Simulation summary

According to PET-MAD-S 1.6 (machine-learned potential), Na2LiInBr4Cl2 (P1) has a speed of sound (shear waves, polycrystal) of 1.548 km s⁻¹ and an elastic-constant Debye temperature TD of 169.1 K.

According to DFT (r2SCAN), the lanthanum gold antimonide LaAuSb (#186) has a cell volume per atom of 27.4 Å3/atom. When LaAuSb (P63/mmc) is measured, the volume is 26.13 Å³/atom (295 K, diffraction).

At the hybrid DFT (HSE06) level, the sodium scandium hydride NaScH4 (#63) shows a calculated minimum direct band gap of 2.820 eV and a reciprocal of the direction-averaged inverse hole effective mass of 1.256 mₑ.

According to PBEsol on HSE06 bands with spin–orbit coupling, chalcopyrite BeGeN2 (remark: doubtful) has a c-axis μp at 300 K of 104.5 cm²/(V s).